DFT results

1. H6IrKSr (F-43m, No. 216): hybrid DFT (HSE06) computed band gap 4.59 eV
2. hexagonal Mn3Sn (P63/mmc): PBEsol+DMFT computed band gap 0.00 eV; vs experiment: band gap 0 eV (a metal, no gap)
3. Sc2InAlN4 (P3m1), at 12 GPa: DFT-PBEsol computed band gap 1.15 eV
4. L10 iron platinum, under uniaxial strain of +3% in the [100] direction: AM05 computed band gap 0.00 eV
5. rubidium hydrosulfide (I4mm, No. 107), same cell size and shape as CsHS: DFT (LDA) computed band gap 2.46 eV
6. Ba3O9SnTi2 (P-3m1, No. 164): hybrid DFT (HSE06) computed band gap 4.10 eV
7. HfMg2N4Ta (P2/m, No. 10): DFT-PBEsol computed band gap 0.00 eV
8. tetragonal YNbO4 (I41/a): hybrid DFT (HSE06) computed band gap 5.59 eV; vs experiment: YNbO4 (monoclinic fergusonite, C2/c): band gap 4.55 eV (powder, UV-vis diffuse reflectance)
9. I2Sr2Te (P-3m1, No. 164), +2% biaxial (0001) strain at constant perpendicular cell length: r²SCAN+D3(BJ) computed band gap 3.23 eV
10. Ba2Mg2Se3Te (Pm, No. 6): hybrid DFT (HSE06) computed band gap 2.45 eV
11. GePd4 (P2/m, No. 10): r²SCAN+SOC computed band gap 0.00 eV
12. CoLaP (I41md, No. 109), +1.6% (001) biaxial strain: DFT (LDA) computed band gap 0.00 eV